First-principles data

Mg2ScAlTe5 (space group P3m1) by DFT-r2SCAN → volume 29 Å3/atom
La2MgPdO6 (space group R-3) by r2SCAN+rVV10 → volume 12 Å3/atom
SbAsCl5F3 (space group Cm) by r2SCAN+D4 → volume 25 Å3/atom
Mg(BF4)Br (space group P42/mmc) by DFT-r2SCAN → volume 17 Å3/atom
Mn3Sb2S6 (space group C2) by r2SCAN+rVV10 → volume 23 Å3/atom
CsTaN2 (space group I-42d) by r2SCANh → volume 21 Å3/atom
PNH2I4 (space group P1) by optB86b-vdW → volume 27 Å3/atom
GeH4 (space group P-43m) by r2SCAN+D4 → volume 15 Å3/atom
Ba2YInSe5 (space group Cmc21) by DFT-PBE → volume 31 Å3/atom; vs experiment: volume 29.37 Å³/atom (153 K, diffraction)
Rh2MnIn (space group Fm-3m) by DFT-r2SCAN → volume 15 Å3/atom
CaEuAs (space group R3m) by DFT-r2SCAN → volume 36 Å3/atom
TeSe5 (space group C2) by optB86b-vdW → volume 26 Å3/atom
Be6B2O9 (space group P21) by DFT-r2SCAN → volume 7 Å3/atom
LiThON (space group R-3m) by DFT-r2SCAN → volume 14 Å3/atom
Rh2FeGa (space group Fm-3m) by DFT-PBE → volume 14 Å3/atom
NbB6 (space group Pm-3m), non-spin-polarized by DFT-PBE → volume 9 Å3/atom